Computed values

We ran DFT-PBEsol on CoCuGeSi (space group Pm) (uniaxial strain ε = +1.6% along [010]) and found that its volume is 13.0 A^3/atom.
We ran DFT-PBEsol on VWO5 (space group Amm2) and found that its DOS within ~0.2 eV of EF is 0.386 states/eV per atom, its electron spin polarization in an energy window around EF is 69.35 % and its maximum site-projected spin moment is 0.696 Bohr magnetons.
When MnWSb2 (space group P-3m1) (at p = 3 GPa) is calculated with DFT-PBE, the maximum site-projected spin moment is 2.879 Bohr magnetons.
We ran DFT-PBE on NaMnAs (space group P4/nmm) and found that its maximum site-projected spin moment is 3.429 Bohr magnetons. Experiment gives NaMnAs (P4/nmm) an ordered moment of 4 μB (tetragonal Cu2Sb-type, powder, for Mn, neutron diffraction).